Relaxed structures from a DFT study of interstitial Co in GaAs (F-43m)

They can include metastable forms and reference structures, such as a clean host or a free molecule. Learned potentials proposed many of the starting structures, and made any amorphous part.

A periodic cell (As27CoGa27, charge +2, atomic moments summing to 2.7 μB), relaxed in r2SCAN:
55
Lattice="-8.502 0 8.502 0 8.502 8.502 -8.502 8.502 0" pbc="T T T"
Ga -0.077 0.098 0.067
Ga -2.814 2.821 0.054
Ga -5.692 5.696 0.084
Ga -2.787 0.099 2.789
Ga -0.051 2.818 2.797
Ga -5.675 2.849 2.862
Ga -8.501 5.68 2.858
Ga -2.855 5.676 2.863
Ga -5.684 8.499 2.859
As -4.262 4.254 4.271
As -7.09 7.084 4.271
As -9.916 9.932 4.286
Ga -5.677 0.079 5.683
Ga -8.505 2.85 5.686
Ga -2.852 2.848 5.678
Ga -11.284 5.686 5.675
Ga -5.68 5.67 5.683
Ga -0.076 5.68 5.69
Ga -8.501 8.501 5.676
Ga -2.861 8.498 5.686
Ga -5.683 11.275 5.681
As -7.095 4.254 7.097
As -9.922 7.104 7.109
As -4.268 7.083 7.098
As -12.749 9.924 7.112
As -7.108 9.916 7.112
As -9.938 12.741 7.111
Ga -5.685 2.846 8.503
Ga -8.505 5.676 8.502
Ga -2.858 5.676 8.507
Ga -11.338 8.515 8.524
Ga -5.679 8.499 8.504
Ga -8.515 11.342 8.519
As -9.933 4.282 9.932
As -12.748 7.103 9.944
As -7.112 7.102 9.925
As -15.576 9.926 9.941
As -9.929 9.931 9.936
As -4.288 9.929 9.923
As -12.76 12.74 9.925
As -7.101 12.743 9.943
As -9.931 15.57 9.933
Ga -5.668 5.692 11.283
Ga -8.522 8.515 11.344
Ga -11.348 11.343 11.348
As -12.732 15.607 12.732
As -9.936 7.102 12.76
As -12.755 9.916 12.756
As -7.108 9.924 12.757
As -15.609 12.733 12.76
As -9.923 12.745 12.758
Co -14.193 14.224 14.173
As -9.947 9.933 15.575
As -12.762 12.744 15.604
As -15.63 15.606 15.637

A periodic cell (As27CoGa27, charge +2, net moment 3 μB), relaxed in HSE06 with forces of up to 0.21 eV/Å left:
55
Lattice="-8.502 0 8.502 0 8.502 8.502 -8.502 8.502 0" pbc="T T T"
Ga -0.072 0.103 0.068
Ga -2.794 2.797 0.052
Ga -5.677 5.668 0.092
Ga -2.766 0.104 2.77
Ga -0.045 2.796 2.784
Ga -8.492 5.667 2.849
Ga -5.668 2.842 2.852
Ga -2.845 5.658 2.853
Ga -5.671 8.48 2.853
As -4.253 4.246 4.259
As -7.08 7.072 4.26
As -9.904 9.928 4.287
Ga -5.67 0.101 5.67
Ga -8.494 2.844 5.672
Ga -2.844 2.843 5.67
Ga -11.258 5.661 5.665
Ga -5.669 5.655 5.671
Ga -0.082 5.667 5.679
Ga -8.489 8.479 5.669
Ga -2.852 8.48 5.674
Ga -5.667 11.25 5.674
As -7.083 4.246 7.085
As -9.911 7.091 7.099
As -4.257 7.07 7.084
As -12.734 9.92 7.107
As -7.1 9.902 7.1
As -9.927 12.733 7.105
Ga -5.671 2.841 8.492
Ga -8.494 5.657 8.489
Ga -2.846 5.666 8.494
Ga -11.329 8.492 8.514
Ga -5.668 8.48 8.487
Ga -8.505 11.322 8.51
As -9.921 4.274 9.922
As -12.738 7.091 9.938
As -7.102 7.093 9.904
As -15.554 9.922 9.933
As -9.92 9.913 9.922
As -4.287 9.923 9.911
As -12.741 12.732 9.912
As -7.1 12.732 9.935
As -9.92 15.563 9.923
Ga -5.658 5.675 11.248
Ga -8.512 8.492 11.33
Ga -11.335 11.322 11.335
As -9.93 7.093 12.746
As -12.742 9.903 12.744
As -7.108 9.921 12.737
As -15.596 12.72 12.744
As -9.912 12.733 12.739
As -12.714 15.593 12.716
Co -14.185 14.277 14.16
As -9.936 9.928 15.556
As -12.746 12.723 15.601
As -15.621 15.593 15.637

A periodic cell (As27CoGa27, charge +1, net moment 2 μB), relaxed in HSE06:
55
Lattice="-8.502 0 8.502 0 8.502 8.502 -8.502 8.502 0" pbc="T T T"
Ga -8.502 8.499 0.002
Ga -2.823 0.003 2.826
Ga -5.668 2.839 2.837
Ga -2.837 5.662 2.84
Ga -5.679 8.497 2.825
As -7.082 7.074 4.247
As -9.919 9.925 4.25
As -4.251 4.248 4.255
Ga -8.501 8.498 5.639
Ga -5.679 0.003 5.68
Ga -2.834 2.838 5.669
Ga -11.278 5.733 5.73
Ga -5.666 5.662 5.666
Ga -2.822 8.497 5.681
Ga -5.726 11.269 5.73
As -7.079 4.241 7.08
As -9.88 7.118 7.128
As -4.244 7.074 7.083
As -12.756 9.926 7.084
As -7.117 9.879 7.122
As -9.92 12.758 7.084
Ga -8.502 5.628 8.503
Ga -11.368 8.499 8.505
Ga -5.636 8.498 8.502
Ga -14.181 11.323 8.508
Ga -2.823 11.323 8.501
Ga -8.502 11.36 8.504
Ga -11.323 14.177 8.51
Ga -5.68 14.176 8.499
As -9.923 4.242 9.929
As -12.758 7.074 9.926
As -7.125 7.12 9.881
As -15.589 9.911 9.919
As -9.886 9.879 9.889
As -4.247 9.925 9.925
As -12.753 12.751 9.927
As -7.083 12.758 9.926
As -9.917 15.593 9.919
Ga -5.727 5.734 11.276
Ga -16.996 11.324 11.328
Ga -11.279 11.27 11.278
Ga -8.512 14.177 11.327
Ga -8.504 8.499 11.371
As -9.922 7.073 12.763
As -12.752 9.915 12.756
As -7.082 9.926 12.759
As -15.576 12.751 12.756
Co -12.759 12.775 12.753
As -9.93 12.751 12.756
As -12.753 15.589 12.755
Ga -8.509 11.323 14.182
Ga -16.994 14.177 14.184
As -9.916 9.912 15.594
As -12.752 12.751 15.584
As -15.587 15.592 15.592

A periodic cell (As27CoGa27, net moment 1 μB), relaxed in HSE06:
55
Lattice="-8.502 0 8.502 0 8.502 8.502 -8.502 8.502 0" pbc="T T T"
Ga -2.845 5.66 2.848
Ga -5.667 8.485 2.83
Ga -8.512 11.31 2.846
Ga -5.656 2.809 2.865
As -7.063 7.034 4.237
As -4.242 4.231 4.267
As -9.913 9.875 4.253
Ga -8.501 8.424 5.634
Ga -5.66 5.631 5.683
Ga -2.857 8.502 5.691
Ga -11.33 11.298 5.667
Ga -8.518 14.164 5.68
As -7.09 4.228 7.098
As -9.918 7.045 7.078
As -4.256 7.048 7.094
As -12.752 9.892 7.089
As -7.172 9.902 7.052
As -9.932 12.735 7.083
Co -5.003 10.605 7.835
Ga -11.283 2.837 8.54
Ga -8.5 5.655 8.507
Ga -5.69 8.428 8.524
Ga -11.333 8.469 8.495
Ga -14.172 11.311 8.507
Ga -8.531 11.313 8.495
Ga -11.347 14.136 8.499
Ga -5.665 14.165 8.5
Ga -8.496 16.987 8.501
As -9.907 4.255 9.943
As -12.755 7.072 9.922
As -7.105 7.072 9.943
As -15.593 9.904 9.927
As -9.93 9.894 9.917
As -12.761 12.731 9.927
As -7.063 12.701 9.902
As -9.899 15.538 9.904
As -4.217 9.896 10.009
Ga -11.346 11.302 11.328
Ga -8.478 14.117 11.316
Ga -14.17 14.158 11.339
Ga -11.298 16.928 11.343
Ga -8.521 8.498 11.356
As -12.766 9.906 12.748
As -9.895 12.696 12.736
As -15.611 12.76 12.743
As -9.938 7.081 12.771
As -7.076 9.891 12.765
As -12.741 15.547 12.761
Ga -14.208 11.341 14.116
Ga -11.296 14.12 14.136
Ga -8.489 11.297 14.182
Ga -14.16 16.971 14.172
As -9.912 9.906 15.603
As -12.75 12.79 15.579
As -15.587 15.571 15.592

A periodic cell (As27CoGa27, charge -1), relaxed in HSE06 with forces of up to 0.14 eV/Å left:
55
Lattice="-8.502 0 8.502 0 8.502 8.502 -8.502 8.502 0" pbc="T T T"
Ga -5.662 5.67 0.022
Ga -8.482 5.653 2.837
Ga -8.489 11.316 2.838
As -9.917 9.898 4.248
As -4.247 4.244 4.252
As -7.081 7.089 4.254
Ga -5.672 0.01 5.671
Ga -5.666 5.666 5.671
Ga -0.022 5.674 5.666
Ga -8.5 8.502 5.686
Ga -11.332 11.318 5.663
As -7.089 4.253 7.09
As -9.934 7.064 7.062
As -4.252 7.093 7.086
As -12.755 9.919 7.091
As -7.064 9.941 7.067
As -9.924 12.749 7.081
Ga -8.511 5.681 8.515
Ga -2.836 5.657 8.486
Ga -11.329 8.49 8.492
Ga -5.683 8.506 8.508
Ga -14.163 11.338 8.501
Ga -8.493 11.337 8.494
Ga -2.833 11.322 8.498
As -9.911 4.23 9.922
As -12.747 7.089 9.929
As -7.059 7.064 9.94
As -15.574 9.913 9.922
As -9.911 9.914 9.912
As -4.238 9.898 9.925
As -12.738 12.748 9.895
As -7.077 12.746 9.926
As -9.907 15.563 9.913
Ga -11.325 5.656 11.33
Ga -14.151 8.498 11.345
Ga -8.492 8.491 11.331
Ga -11.338 11.343 11.338
Ga -5.66 11.317 11.336
Ga -14.129 14.122 11.345
Ga -11.322 16.965 11.33
As -12.749 9.911 12.749
As -9.895 12.75 12.739
As -15.663 12.79 12.74
As -9.927 7.092 12.752
As -7.09 9.921 12.758
As -12.773 15.641 12.763
Co -13.679 13.627 13.692
Ga -14.142 11.35 14.144
Ga -11.342 14.128 14.132
Ga -11.344 8.504 14.156
Ga -8.503 11.34 14.164
As -9.919 9.916 15.581
As -15.582 15.579 15.587
As -12.738 12.784 15.667
Ga -16.996 17 16.998

A periodic cell (As27CoGa27, charge +3, net moment 4 μB), relaxed in HSE06 with forces of up to 0.11 eV/Å left:
55
Lattice="-8.502 0 8.502 0 8.502 8.502 -8.502 8.502 0" pbc="T T T"
Ga -0.093 0.088 0.07
Ga -2.789 2.807 0.074
Ga -5.7 5.697 0.108
Ga -2.788 0.088 2.765
Ga -0.086 2.791 2.772
Ga -5.68 2.853 2.868
Ga -8.5 5.681 2.863
Ga -2.864 5.681 2.868
Ga -5.686 8.503 2.863
As -4.267 4.254 4.271
As -7.09 7.081 4.271
As -9.932 9.92 4.292
Ga -5.67 0.085 5.689
Ga -8.498 2.855 5.683
Ga -2.858 2.858 5.68
Ga -11.256 5.694 5.664
Ga -5.681 5.676 5.682
Ga -0.102 5.683 5.682
Ga -8.5 8.502 5.676
Ga -2.863 8.506 5.687
Ga -5.684 11.275 5.679
As -7.091 4.252 7.096
As -9.918 7.106 7.115
As -4.266 7.078 7.094
As -12.745 9.932 7.119
As -7.11 9.913 7.109
As -9.941 12.736 7.12
Ga -5.682 2.858 8.505
Ga -8.497 5.681 8.496
Ga -2.855 5.693 8.508
Ga -11.342 8.52 8.525
Ga -5.675 8.505 8.498
Ga -8.51 11.349 8.525
As -9.932 4.298 9.931
As -12.75 7.104 9.949
As -7.114 7.107 9.918
As -15.572 9.919 9.931
As -9.931 9.927 9.931
As -4.296 9.932 9.923
As -12.744 12.736 9.925
As -9.925 15.566 9.937
As -7.105 12.741 9.954
Ga -5.682 5.686 11.258
Ga -8.52 8.526 11.345
Ga -11.34 11.346 11.354
As -15.624 12.726 12.742
As -12.727 15.609 12.736
As -9.943 7.105 12.753
As -12.756 9.914 12.756
As -7.106 9.92 12.76
As -9.913 12.742 12.757
Co -14.187 14.186 14.175
As -9.941 9.933 15.57
As -12.74 12.742 15.626
As -15.629 15.61 15.638

A periodic cell (As27CoGa27, charge +3, net moment 2 μB), relaxed in HSE06:
55
Lattice="-8.502 0 8.502 0 8.502 8.502 -8.502 8.502 0" pbc="T T T"
Ga -2.819 0.011 2.823
Ga -5.666 2.85 2.838
Ga -8.5 5.693 2.821
As -4.249 4.239 4.253
As -7.08 7.071 4.25
As -9.921 9.911 4.253
Ga -8.511 8.505 5.643
Ga -5.679 0.012 5.681
Ga -8.502 2.834 5.681
Ga -2.834 2.849 5.667
Ga -11.29 5.731 5.714
Ga -5.665 5.681 5.665
Ga -5.752 11.287 5.753
As -7.079 4.238 7.08
As -9.892 7.088 7.118
As -4.248 7.071 7.081
As -12.752 9.913 7.082
As -7.123 9.853 7.127
As -9.919 12.742 7.084
Ga -8.502 0.01 8.505
Ga -11.323 2.834 8.506
Ga -5.68 2.833 8.502
Ga -8.502 5.646 8.504
Ga -14.184 5.694 8.506
Ga -2.819 5.693 8.499
Ga -11.365 8.509 8.497
Ga -5.638 8.506 8.512
Ga -8.502 11.369 8.505
As -9.925 4.239 9.929
As -12.754 7.071 9.927
As -7.115 7.092 9.892
As -15.591 9.907 9.916
As -9.883 9.859 9.886
As -4.249 9.911 9.927
As -12.746 12.74 9.915
As -7.082 12.741 9.924
As -9.915 15.582 9.916
Ga -8.501 2.834 11.327
Ga -11.338 5.683 11.343
Ga -5.712 5.732 11.289
Ga -14.18 8.521 11.328
Ga -11.26 11.293 11.26
Ga -8.495 8.509 11.367
As -9.916 12.739 12.748
As -9.922 7.072 12.759
As -12.755 9.918 12.756
As -7.08 9.913 12.756
As -15.588 12.739 12.763
Co -12.767 12.707 12.764
As -12.752 15.582 12.754
Ga -8.501 5.695 14.187
Ga -11.326 8.522 14.182
As -9.913 9.906 15.595
As -12.76 12.738 15.595
As -15.589 15.585 15.593

A periodic cell (As27CoGa27, charge +2, net moment 3 μB), relaxed in DD-RSH-CAM:
55
Lattice="-8.502 0 8.502 0 8.502 8.502 -8.502 8.502 0" pbc="T T T"
Ga -0.062 0.073 0.056
Ga -2.781 2.779 0.071
Ga -5.678 5.68 0.108
Ga -2.776 0.073 2.781
Ga -0.059 2.781 2.766
Ga -8.493 5.671 2.846
Ga -5.67 2.843 2.853
Ga -2.849 5.66 2.861
Ga -5.672 8.482 2.855
As -4.256 4.246 4.263
As -7.081 7.074 4.26
As -9.908 9.924 4.28
Ga -5.67 0.099 5.669
Ga -8.498 2.845 5.669
Ga -2.842 2.843 5.673
Ga -11.246 5.67 5.662
Ga -5.669 5.66 5.672
Ga -0.094 5.668 5.682
Ga -8.487 8.483 5.667
Ga -2.851 8.482 5.674
Ga -5.671 11.243 5.669
As -7.082 4.246 7.08
As -9.911 7.098 7.099
As -4.255 7.074 7.084
As -12.733 9.926 7.106
As -7.096 9.903 7.099
As -9.93 12.736 7.11
Ga -5.669 2.841 8.49
Ga -8.49 5.66 8.481
Ga -2.845 5.669 8.497
Ga -11.331 8.501 8.512
Ga -5.668 8.481 8.488
Ga -8.501 11.326 8.507
As -9.922 4.286 9.92
As -12.732 7.098 9.942
As -7.11 7.098 9.904
As -15.558 9.916 9.925
As -9.921 9.923 9.922
As -4.285 9.916 9.92
As -12.739 12.734 9.909
As -7.1 12.736 9.937
As -9.919 15.572 9.922
Ga -5.66 5.68 11.233
Ga -8.512 8.502 11.331
Ga -11.339 11.326 11.338
As -9.928 7.097 12.744
As -12.742 9.902 12.746
As -7.109 9.928 12.739
As -15.618 12.715 12.721
As -9.911 12.739 12.736
As -12.724 15.621 12.716
Co -14.175 14.181 14.171
As -9.932 9.924 15.563
As -12.723 12.718 15.625
As -15.615 15.62 15.633

A periodic cell (As27CoGa27, charge +1, net moment 2 μB), relaxed in DD-RSH-CAM with forces of up to 0.11 eV/Å left:
55
Lattice="-8.502 0 8.502 0 8.502 8.502 -8.502 8.502 0" pbc="T T T"
Ga -2.824 2.822 0
Ga -8.502 8.499 0.002
Ga -2.824 0.004 2.827
Ga -5.667 2.839 2.837
Ga -2.838 5.661 2.841
Ga -5.678 8.496 2.826
As -7.081 7.073 4.246
As -9.92 9.926 4.25
As -4.251 4.248 4.255
Ga -8.501 8.498 5.637
Ga -5.678 0.004 5.68
Ga -2.834 2.838 5.668
Ga -11.27 5.74 5.737
Ga -5.665 5.662 5.665
Ga -2.823 8.496 5.681
Ga -5.733 11.262 5.737
As -7.078 4.241 7.079
As -9.873 7.125 7.135
As -4.244 7.073 7.082
As -12.756 9.927 7.083
As -7.123 9.873 7.128
As -9.92 12.758 7.083
Ga -8.502 5.625 8.503
Ga -11.371 8.499 8.505
Ga -5.633 8.498 8.502
Ga -14.181 11.323 8.507
Ga -8.502 11.362 8.504
Ga -11.324 14.176 8.509
Ga -5.679 14.175 8.499
As -9.924 4.242 9.93
As -12.759 7.073 9.927
As -7.132 7.127 9.874
As -15.588 9.912 9.919
As -9.88 9.873 9.883
As -4.247 9.926 9.926
As -12.754 12.751 9.926
As -7.083 12.758 9.926
As -9.918 15.592 9.92
Ga -5.735 5.741 11.268
Ga -16.997 11.324 11.328
Ga -11.272 11.263 11.271
Ga -8.511 14.175 11.328
Ga -8.504 8.499 11.373
As -9.922 7.073 12.763
As -12.752 9.915 12.756
As -7.081 9.928 12.759
As -15.577 12.751 12.755
Co -12.759 12.774 12.753
As -9.928 12.75 12.757
As -12.753 15.59 12.755
Ga -8.508 11.323 14.182
Ga -16.995 14.176 14.183
As -9.917 9.912 15.593
As -12.751 12.751 15.585
As -15.586 15.592 15.592

A periodic cell (As27CoGa27, net moment 1 μB), relaxed in DD-RSH-CAM:
55
Lattice="-8.502 0 8.502 0 8.502 8.502 -8.502 8.502 0" pbc="T T T"
Ga -2.837 5.649 2.842
Ga -5.655 8.486 2.831
Ga -8.49 11.31 2.834
Ga -5.677 2.794 2.906
As -7.063 7.037 4.228
As -9.917 9.899 4.242
As -4.244 4.239 4.264
Ga -11.255 5.698 5.58
Ga -8.515 8.432 5.603
Ga -5.659 5.635 5.681
Ga -2.867 8.507 5.702
Ga -11.337 11.312 5.672
Ga -8.506 14.146 5.676
As -7.085 4.226 7.087
As -9.897 7.067 7.078
As -4.263 7.062 7.1
As -7.197 9.838 7.116
As -12.749 9.896 7.086
As -9.927 12.738 7.085
Co -5.157 10.793 7.986
Ga -11.279 2.829 8.46
Ga -8.515 5.619 8.498
Ga -14.156 5.702 8.496
Ga -5.721 8.339 8.547
Ga -11.334 8.473 8.495
Ga -14.169 11.309 8.504
Ga -8.568 11.291 8.515
Ga -11.346 14.137 8.497
As -9.922 4.223 9.935
As -12.745 7.075 9.931
As -15.587 9.893 9.92
As -9.932 9.882 9.935
As -12.75 12.727 9.921
As -7.04 12.683 9.878
As -9.893 15.542 9.898
As -7.136 7.002 9.981
As -4.282 9.859 10.015
Ga -11.333 11.304 11.325
Ga -8.458 14.115 11.292
Ga -11.281 16.939 11.338
Ga -8.527 8.465 11.365
Ga -14.162 14.112 11.355
As -12.737 9.905 12.729
As -9.877 12.718 12.715
As -12.75 15.575 12.728
As -9.942 7.064 12.783
As -7.099 9.886 12.771
As -15.588 12.718 12.777
Ga -14.116 11.314 14.129
Ga -8.489 11.304 14.173
Ga -14.162 16.978 14.172
As -9.9 9.908 15.578
As -12.694 12.904 15.551
As -15.593 15.574 15.583
Ga -16.999 16.988 16.99

A periodic cell (As27CoGa27, charge -1), relaxed in DD-RSH-CAM with forces of up to 0.16 eV/Å left:
55
Lattice="-8.502 0 8.502 0 8.502 8.502 -8.502 8.502 0" pbc="T T T"
Ga -5.683 5.669 0.038
Ga -8.477 5.647 2.83
Ga -2.831 5.653 2.836
Ga -8.497 11.314 2.862
As -7.079 7.084 4.249
As -9.927 9.888 4.248
As -4.254 4.235 4.253
Ga -11.276 5.671 5.645
Ga -5.675 0.018 5.679
Ga -8.497 2.839 5.662
Ga -5.669 5.661 5.671
Ga -0.04 5.667 5.691
Ga -8.502 8.493 5.67
Ga -11.341 11.304 5.663
Ga -5.684 11.314 5.674
As -7.093 4.255 7.095
As -9.913 7.087 7.092
As -4.246 7.088 7.078
As -12.761 9.911 7.095
As -7.082 9.911 7.087
As -9.931 12.727 7.08
Ga -8.495 0.008 8.495
Ga -5.662 2.837 8.498
Ga -2.828 5.65 8.474
Ga -8.51 5.667 8.525
Ga -11.344 8.492 8.506
Ga -5.665 8.491 8.512
Ga -8.502 11.325 8.502
Ga -2.85 11.329 8.501
As -9.916 4.226 9.928
As -12.758 7.085 9.94
As -7.075 7.079 9.93
As -15.58 9.927 9.923
As -9.92 9.911 9.927
As -4.234 9.886 9.929
As -7.079 12.728 9.928
As -12.732 12.753 9.868
As -9.896 15.553 9.898
Ga -14.161 8.511 11.343
Ga -8.499 8.488 11.347
Ga -5.66 11.301 11.335
Ga -11.339 11.363 11.337
Ga -14.126 14.153 11.289
Ga -11.301 16.96 11.317
As -15.688 12.804 12.746
As -9.878 12.757 12.739
As -9.937 7.087 12.762
As -12.753 9.933 12.75
As -7.089 9.913 12.762
As -12.756 15.699 12.758
Co -13.551 13.596 13.548
Ga -11.342 8.516 14.162
As -9.921 9.931 15.583
As -15.59 15.58 15.593
As -12.757 12.798 15.673

A periodic cell (As27CoGa27, charge -1), relaxed in DD-RSH-CAM:
55
Lattice="-8.502 0 8.502 0 8.502 8.502 -8.502 8.502 0" pbc="T T T"
Ga -5.658 5.641 0.047
Ga -2.753 2.754 0.059
Ga -8.487 5.658 2.827
Ga -2.825 5.659 2.836
Ga -11.234 8.492 2.806
Ga -8.495 11.259 2.828
As -7.087 7.096 4.247
As -4.255 4.254 4.252
As -9.915 9.916 4.263
Ga -2.845 2.821 5.666
Ga -11.264 5.664 5.703
Ga -5.675 5.671 5.669
Ga -0.055 5.659 5.667
Ga -8.508 8.489 5.673
Ga -5.704 11.254 5.722
As -7.098 4.253 7.083
As -9.918 7.104 7.112
As -4.253 7.101 7.077
As -12.762 9.91 7.084
As -7.129 9.896 7.122
As -9.934 12.746 7.084
Ga -5.656 2.838 8.488
Ga -8.508 5.658 8.51
Ga -2.827 5.67 8.475
Ga -11.342 8.513 8.521
Ga -5.654 8.503 8.511
Ga -8.528 11.337 8.524
As -9.888 4.24 9.942
As -12.748 7.088 9.931
As -7.115 7.115 9.898
As -15.568 9.911 9.894
As -9.949 9.947 9.949
As -4.233 9.891 9.942
As -7.082 12.739 9.934
As -12.746 12.778 9.872
As -9.878 15.581 9.88
Ga -5.67 5.694 11.23
Ga -14.161 8.505 11.341
Ga -8.521 8.509 11.344
Ga -5.658 11.311 11.341
Ga -11.38 11.387 11.364
As -15.696 12.777 12.72
As -9.906 12.776 12.75
As -12.747 15.71 12.705
As -9.94 7.103 12.756
As -12.777 9.941 12.764
As -7.095 9.92 12.752
Co -13.568 13.578 13.561
Ga -11.35 8.522 14.161
Ga -5.675 8.505 14.164
Ga -8.506 11.335 14.156
As -9.889 9.901 15.578
As -15.555 15.531 15.556
As -12.721 12.692 15.716
Ga -16.957 16.966 16.976

A periodic cell (As27CoGa27, charge +3, net moment 4 μB), relaxed in DD-RSH-CAM:
55
Lattice="-8.502 0 8.502 0 8.502 8.502 -8.502 8.502 0" pbc="T T T"
Ga -0.085 0.081 0.069
Ga -2.783 2.795 0.082
Ga -5.693 5.694 0.119
Ga -2.79 0.078 2.774
Ga -0.084 2.784 2.774
Ga -5.679 2.858 2.865
Ga -8.501 5.682 2.861
Ga -2.865 5.682 2.869
Ga -5.685 8.504 2.864
As -4.266 4.252 4.274
As -7.092 7.08 4.272
As -9.933 9.919 4.289
Ga -5.672 0.103 5.687
Ga -8.499 2.859 5.684
Ga -2.854 2.86 5.684
Ga -11.249 5.69 5.67
Ga -5.679 5.679 5.683
Ga -0.107 5.683 5.676
Ga -8.5 8.505 5.677
Ga -2.866 8.507 5.687
Ga -5.682 11.266 5.678
As -7.09 4.253 7.096
As -9.916 7.107 7.115
As -4.266 7.079 7.096
As -12.743 9.936 7.121
As -7.112 9.914 7.109
As -9.937 12.741 7.118
Ga -5.679 2.861 8.507
Ga -8.497 5.681 8.495
Ga -2.855 5.687 8.507
Ga -11.34 8.523 8.524
Ga -5.676 8.508 8.494
Ga -8.515 11.347 8.524
As -9.932 4.296 9.933
As -7.116 7.111 9.911
As -15.572 9.918 9.931
As -9.93 9.924 9.935
As -4.295 9.928 9.926
As -12.746 12.741 9.925
As -9.927 15.567 9.934
As -12.746 7.108 9.952
As -7.111 12.739 9.951
Ga -5.69 5.685 11.25
Ga -8.519 8.525 11.345
Ga -11.342 11.348 11.349
As -15.641 12.715 12.723
As -12.727 15.621 12.727
As -9.948 7.11 12.751
As -12.753 9.912 12.752
As -7.111 9.93 12.755
As -9.915 12.739 12.753
Co -14.183 14.18 14.181
As -9.941 9.93 15.572
As -12.726 12.725 15.643
As -15.635 15.623 15.643

A periodic cell (As27CoGa27, charge +3, net moment 2 μB), relaxed in DD-RSH-CAM:
55
Lattice="-8.502 0 8.502 0 8.502 8.502 -8.502 8.502 0" pbc="T T T"
Ga -2.821 0.011 2.824
Ga -5.666 2.85 2.837
Ga -8.499 5.69 2.822
As -7.08 7.07 4.249
As -4.249 4.239 4.253
As -9.922 9.911 4.252
Ga -8.51 8.505 5.641
Ga -5.678 0.012 5.68
Ga -8.502 2.835 5.68
Ga -2.833 2.85 5.667
Ga -11.281 5.737 5.724
Ga -5.664 5.681 5.665
Ga -5.757 11.28 5.758
As -7.077 4.238 7.079
As -9.884 7.096 7.126
As -4.247 7.07 7.08
As -7.128 9.848 7.132
As -12.753 9.913 7.08
As -9.919 12.742 7.083
Ga -8.502 0.01 8.505
Ga -11.325 2.835 8.507
Ga -5.678 2.834 8.501
Ga -8.502 5.643 8.504
Ga -14.183 5.692 8.507
Ga -2.82 5.69 8.499
Ga -11.367 8.509 8.498
Ga -5.636 8.506 8.512
Ga -8.502 11.369 8.505
As -9.926 4.238 9.931
As -12.756 7.07 9.928
As -7.123 7.1 9.884
As -15.59 9.908 9.917
As -9.878 9.853 9.88
As -4.249 9.911 9.927
As -12.747 12.741 9.914
As -7.082 12.742 9.924
As -9.915 15.581 9.916
Ga -8.502 2.835 11.329
Ga -11.338 5.684 11.343
Ga -5.722 5.739 11.28
Ga -14.178 8.521 11.33
Ga -11.255 11.284 11.255
Ga -8.496 8.509 11.369
As -9.915 12.74 12.749
As -9.923 7.072 12.76
As -12.755 9.917 12.757
As -7.079 9.913 12.757
As -15.59 12.74 12.762
Co -12.766 12.712 12.763
As -12.752 15.58 12.754
Ga -8.502 5.693 14.185
Ga -11.328 8.522 14.18
As -9.915 9.907 15.594
As -12.759 12.739 15.596
As -15.589 15.584 15.593

A periodic cell (As27CoGa27, charge +3, net moment 2 μB), relaxed in DD-RSH-CAM:
55
Lattice="-8.502 0 8.502 0 8.502 8.502 -8.502 8.502 0" pbc="T T T"
Ga -5.686 5.689 0.002
Ga -8.5 8.5 0.003
Ga -2.814 0.008 2.817
Ga -5.664 2.849 2.84
Ga -8.497 5.69 2.816
Ga -2.839 5.674 2.842
As -7.077 7.074 4.249
As -9.924 9.923 4.25
As -4.25 4.246 4.253
Ga -8.508 8.501 5.621
Ga -5.684 0.007 5.686
Ga -8.499 2.82 5.689
Ga -2.837 2.848 5.665
Ga -5.662 5.674 5.663
Ga -11.232 5.779 5.764
Ga -5.794 11.229 5.796
As -7.074 4.242 7.076
As -4.246 7.074 7.078
As -12.754 9.922 7.077
As -9.921 12.748 7.08
As -9.857 7.131 7.157
As -7.149 9.837 7.154
Ga -11.315 2.821 8.504
Ga -5.687 2.821 8.5
Ga -8.503 5.612 8.503
Ga -2.813 5.691 8.498
Ga -11.388 8.506 8.503
Ga -5.614 8.503 8.508
Ga -8.508 11.375 8.509
As -9.927 4.24 9.932
As -12.756 7.071 9.929
As -7.155 7.137 9.853
As -9.869 9.846 9.872
As -15.592 9.906 9.913
As -4.247 9.923 9.929
As -12.752 12.745 9.927
As -7.079 12.747 9.925
As -9.915 15.585 9.917
Ga -5.764 5.783 11.229
Ga -11.226 11.249 11.226
Ga -8.499 2.821 11.319
Ga -14.186 8.51 11.32
Ga -8.502 8.507 11.39
As -9.925 7.071 12.76
As -12.759 9.935 12.763
As -7.076 9.922 12.758
As -15.57 12.74 12.759
Co -12.767 12.724 12.765
As -9.925 12.744 12.755
As -12.752 15.573 12.754
Ga -8.499 5.69 14.19
Ga -11.317 8.511 14.188
As -9.909 9.905 15.598
As -12.756 12.738 15.575
As -15.588 15.587 15.592

A periodic cell (As27CoGa27, net moment 1 μB), relaxed in DD-RSH-CAM:
55
Lattice="-8.502 0 8.502 0 8.502 8.502 -8.502 8.502 0" pbc="T T T"
Ga -5.669 8.489 2.829
Ga -8.51 11.293 2.846
Ga -5.655 2.799 2.865
Ga -2.848 5.675 2.861
Ga -11.265 8.402 2.877
As -7.067 7.028 4.226
As -4.239 4.227 4.265
As -9.905 9.878 4.271
Ga -11.253 5.628 5.639
Ga -8.512 8.389 5.638
Ga -5.662 5.636 5.676
Ga -0.028 5.666 5.685
Ga -2.875 8.527 5.695
Ga -11.329 11.302 5.674
As -7.198 9.886 7.03
As -7.09 4.228 7.089
As -9.918 7.046 7.087
As -4.266 7.064 7.096
As -12.753 9.891 7.088
As -9.93 12.734 7.088
Co -5.008 10.62 7.814
Ga -8.5 5.645 8.502
Ga -14.166 5.666 8.5
Ga -11.337 8.469 8.498
Ga -14.17 11.316 8.503
Ga -8.537 11.294 8.496
Ga -11.347 14.144 8.499
Ga -8.502 16.987 8.502
Ga -11.236 2.862 8.579
Ga -5.713 8.38 8.569
As -12.76 7.068 9.924
As -15.593 9.904 9.917
As -9.928 9.887 9.915
As -12.758 12.738 9.918
As -7.052 12.682 9.885
As -9.892 15.533 9.906
As -9.89 4.28 9.973
As -7.131 7.044 9.965
As -4.2 9.856 10.029
Ga -11.341 11.306 11.317
Ga -8.465 14.108 11.302
Ga -14.151 14.154 11.342
Ga -8.533 8.489 11.362
As -12.767 9.925 12.728
As -9.885 12.706 12.719
As -15.643 12.787 12.716
As -9.958 7.098 12.794
As -7.079 9.881 12.762
As -12.736 15.542 12.776
Ga -14.222 11.374 14.047
Ga -8.493 11.304 14.172
Ga -14.161 16.967 14.175
As -12.74 12.819 15.549
As -9.914 9.92 15.604
As -15.593 15.57 15.591
